Calculated properties

Compound, Symmetry, System, Theory, Result, lab value
Bi2O6Te, #41, -, TASK, photon energy at which the absorption coefficient reaches 10 μm⁻¹ 4.122 eV; reflectance (589 nm) 14.26 %; n(589 nm) 2.214; 589 nm extinction coefficient 0.000; n(193 nm) 2.688; 193 nm extinction coefficient 1.005, -
O3PbSn, #148, -, N12, photon energy at which the absorption coefficient reaches 10 μm⁻¹ 3.256 eV; reflectance (589 nm) 16.60 %; n(589 nm) 2.375; 589 nm extinction coefficient 0.000; n(193 nm) 1.694; 193 nm extinction coefficient 1.141, -
Ag3CuS2, #88, "(001) biaxial strain, ε = +1.6%", r²SCAN, photon energy at which the absorption coefficient reaches 10 μm⁻¹ 2.112 eV; reflectance (589 nm) 33.88 %; n(589 nm) 3.726; n(193 nm) 1.688; 193 nm extinction coefficient 1.684, -
H4Si, #15, -, r²SCAN+rVV10, photon energy at which the absorption coefficient reaches 10 μm⁻¹ 7.344 eV; reflectance (589 nm) 4.974 %; n(589 nm) 1.574; 589 nm extinction coefficient 0.000; n(193 nm) 1.978; 193 nm extinction coefficient 0.000, -
SnZnSi2O6, R3, on the lattice of SnZnGe2O6, rev-vdW-DF2, photon energy at which the absorption coefficient reaches 10 μm⁻¹ 3.273 eV; reflectance (589 nm) 13.45 %; n(589 nm) 2.159; 589 nm extinction coefficient 0.000; n(193 nm) 1.807; 193 nm extinction coefficient 0.765, -
CsAgC2, P42/mmc, -, HSE12s, photon energy at which the absorption coefficient reaches 10 μm⁻¹ 4.018 eV; reflectance (589 nm) 8.774 %; n(589 nm) 1.842; 589 nm extinction coefficient 0.000; n(193 nm) 1.429; 193 nm extinction coefficient 0.556, -
SSb2Te2, #10, uniaxially strained by +1% along [010], HSE06+D3, photon energy at which the absorption coefficient reaches 10 μm⁻¹ 1.183 eV; reflectance (589 nm) 56.75 %; n(589 nm) 5.253; 589 nm extinction coefficient 3.079; n(193 nm) 1.119; 193 nm extinction coefficient 1.774, -
hexagonal WSi2, P6222, -, r²SCAN, photon energy at which the absorption coefficient reaches 10 μm⁻¹ 1.273 eV; reflectance (589 nm) 54.96 %; n(589 nm) 5.851; 589 nm extinction coefficient 2.243; n(193 nm) 2.561; 193 nm extinction coefficient 3.546, "WSi2 (C11b, I4/mmm): refractive index = 3.793 (single crystal, at 400 nm, in the basal plane, reflectivity and ellipsometry)"
Ca2Ga2O5, Ima2, +2.4% uniaxial strain along [010], HSEsol, photon energy at which the absorption coefficient reaches 10 μm⁻¹ 5.412 eV; reflectance (589 nm) 9.027 %; n(589 nm) 1.859; 589 nm extinction coefficient 0.000; n(193 nm) 2.170; 193 nm extinction coefficient 0.278, -
CdPb3Se4, #139, -, HSE12s, photon energy at which the absorption coefficient reaches 10 μm⁻¹ 1.851 eV; reflectance (589 nm) 50.36 %; n(589 nm) 5.604; n(193 nm) 1.058; 193 nm extinction coefficient 1.543, -
H2SSr2, #164, sheared by +4.5% between the [1-100] and [0001] axes, GGA-PBEsol, photon energy at which the absorption coefficient reaches 10 μm⁻¹ 3.091 eV; reflectance (589 nm) 15.56 %; n(589 nm) 2.303; 589 nm extinction coefficient 0.000; n(193 nm) 2.087; 193 nm extinction coefficient 1.448, -
ordered PbZr0.5Ti0.5O3, #123, -, DD-r²SCANH, photon energy at which the absorption coefficient reaches 10 μm⁻¹ 4.249 eV; reflectance (589 nm) 18.89 %; n(589 nm) 2.538; 589 nm extinction coefficient 0.000; n(193 nm) 2.464; 193 nm extinction coefficient 1.872, "PbZr0.5Ti0.5O3 (alloy, P4mm): refractive index = 2.54 (film, ellipsometry at 633 nm)"
BaLaNbO6Sr, #8, -, evGW0@r²SCAN, photon energy at which the absorption coefficient reaches 10 μm⁻¹ 5.698 eV; reflectance (589 nm) 11.71 %; n(589 nm) 2.041; 589 nm extinction coefficient 0.000; n(193 nm) 2.895; 193 nm extinction coefficient 1.182, -
KSbSr, #129, -, DD-RSH-CAM, photon energy at which the absorption coefficient reaches 10 μm⁻¹ 2.498 eV; reflectance (589 nm) 23.75 %; n(589 nm) 2.901; 589 nm extinction coefficient 0.029; n(193 nm) 0.694; 193 nm extinction coefficient 1.300, -
K2TlPO4, Imm2, -, RS-DDH, photon energy at which the absorption coefficient reaches 10 μm⁻¹ 6.562 eV; reflectance (589 nm) 6.403 %; n(589 nm) 1.678; 589 nm extinction coefficient 0.000; n(193 nm) 2.162; 193 nm extinction coefficient 0.081, -
BAsH5Br, Cmc21, -, HSE12, photon energy at which the absorption coefficient reaches 10 μm⁻¹ 6.596 eV; reflectance (589 nm) 7.130 %; n(589 nm) 1.729; 589 nm extinction coefficient 0.000; n(193 nm) 2.291; 193 nm extinction coefficient 0.026, -
O3Sb2, #167, -, PBE0, photon energy at which the absorption coefficient reaches 10 μm⁻¹ 4.543 eV; reflectance (589 nm) 15.65 %; n(589 nm) 2.309; 589 nm extinction coefficient 0.000; n(193 nm) 2.616; 193 nm extinction coefficient 1.308, "O3Sb2 (valentinite): refractive index = 2.35 (at 589 nm, orthorhombic)"
Ca6N6OW2, #148, at 6 GPa, GGA-PBEsol, photon energy at which the absorption coefficient reaches 10 μm⁻¹ 1.570 eV; reflectance (589 nm) 26.30 %; n(589 nm) 2.712; 589 nm extinction coefficient 0.970; n(193 nm) 1.859; 193 nm extinction coefficient 1.414, -
F6KOs, #148, -, DD-r²SCANH, photon energy at which the absorption coefficient reaches 10 μm⁻¹ 9.857 eV; reflectance (589 nm) 3.251 %; n(589 nm) 1.440; 589 nm extinction coefficient 0.000; n(193 nm) 1.514; 193 nm extinction coefficient 0.000, -
AuCs2F6Rh, #225, -, r²SCAN, photon energy at which the absorption coefficient reaches 10 μm⁻¹ 1.965 eV; reflectance (589 nm) 24.33 %; n(589 nm) 2.608; 589 nm extinction coefficient 0.876; n(193 nm) 1.746; 193 nm extinction coefficient 0.601, -
Cs2AlH4F, P4/mmm, -, HSE, photon energy at which the absorption coefficient reaches 10 μm⁻¹ 5.271 eV; reflectance (589 nm) 6.023 %; n(589 nm) 1.651; 589 nm extinction coefficient 0.000; n(193 nm) 1.960; 193 nm extinction coefficient 0.453, -
ordered Sc0.25Al0.75N, #38, C2-ordered, HSE, photon energy at which the absorption coefficient reaches 10 μm⁻¹ 5.347 eV; reflectance (589 nm) 13.40 %; n(589 nm) 2.155; 589 nm extinction coefficient 0.000; n(193 nm) 2.844; 193 nm extinction coefficient 1.052, -
CaN2Zr, #129, -, r²SCAN, photon energy at which the absorption coefficient reaches 10 μm⁻¹ 3.260 eV; reflectance (589 nm) 22.52 %; n(589 nm) 2.797; 589 nm extinction coefficient 0.153; n(193 nm) 2.249; 193 nm extinction coefficient 1.373, -
HfS3Se5Sn3, #156, "(0001) biaxial strain, ε = +1%", HSE, photon energy at which the absorption coefficient reaches 10 μm⁻¹ 2.332 eV; reflectance (589 nm) 30.98 %; n(589 nm) 3.503; 589 nm extinction coefficient 0.155; n(193 nm) 2.434; 193 nm extinction coefficient 2.284, -
BiMg2O6Sb, #148, -, r²SCAN, photon energy at which the absorption coefficient reaches 10 μm⁻¹ 3.632 eV; reflectance (589 nm) 13.71 %; n(589 nm) 2.176; 589 nm extinction coefficient 0.000; n(193 nm) 1.833; 193 nm extinction coefficient 1.180, -
ordered Mg0.5Cd0.5PbO2, #25, -, r²SCAN+rVV10, photon energy at which the absorption coefficient reaches 10 μm⁻¹ 2.344 eV; reflectance (589 nm) 23.37 %; n(589 nm) 2.871; 589 nm extinction coefficient 0.022; n(193 nm) 1.863; 193 nm extinction coefficient 1.386, -
AlNaO8W2, #164, same cell size and shape as InAlW2O8, PBEsol0, photon energy at which the absorption coefficient reaches 10 μm⁻¹ 7.106 eV; reflectance (589 nm) 7.008 %; n(589 nm) 1.720; 589 nm extinction coefficient 0.000; n(193 nm) 2.127; 193 nm extinction coefficient 0.000, "unstrained AlNaO8W2 (orthorhombic): refractive index = 1.702 (at 589 nm, greatest principal value)"
CO2, #167, at 1 GPa, r²SCAN, photon energy at which the absorption coefficient reaches 10 μm⁻¹ 8.524 eV; reflectance (589 nm) 4.444 %; n(589 nm) 1.534; 589 nm extinction coefficient 0.000; n(193 nm) 1.746; 193 nm extinction coefficient 0.000, "CO2 (solid, Pa-3) at ambient pressure: refractive index = 1.41 (at 589 nm)"
As2BaGeO8, #12, "(001) biaxial strain, ε = +0.8%", GGA-PBEsol, photon energy at which the absorption coefficient reaches 10 μm⁻¹ 4.324 eV; reflectance (589 nm) 10.79 %; n(589 nm) 1.979; 589 nm extinction coefficient 0.000; n(193 nm) 2.011; 193 nm extinction coefficient 0.619, -
BrCl3Fr3K, #38, -, r²SCAN, photon energy at which the absorption coefficient reaches 10 μm⁻¹ 5.761 eV; reflectance (589 nm) 5.932 %; n(589 nm) 1.644; 589 nm extinction coefficient 0.000; n(193 nm) 1.999; 193 nm extinction coefficient 0.289, -
Ba2Ca4O8Ti, #139, -, HSE, photon energy at which the absorption coefficient reaches 10 μm⁻¹ 4.979 eV; reflectance (589 nm) 9.925 %; n(589 nm) 1.920; 589 nm extinction coefficient 0.000; n(193 nm) 1.738; 193 nm extinction coefficient 0.737, -
post-perovskite GeMgO3, -, "+2% (100) biaxial strain, out-of-plane dimension fixed", GGA-PBEsol, photon energy at which the absorption coefficient reaches 10 μm⁻¹ 4.174 eV; reflectance (589 nm) 12.80 %; n(589 nm) 2.114; 589 nm extinction coefficient 0.000; n(193 nm) 2.344; 193 nm extinction coefficient 0.465, "unstrained GeMgO3 (phase not stated): refractive index = 1.759 (at 589 nm, greatest principal value)"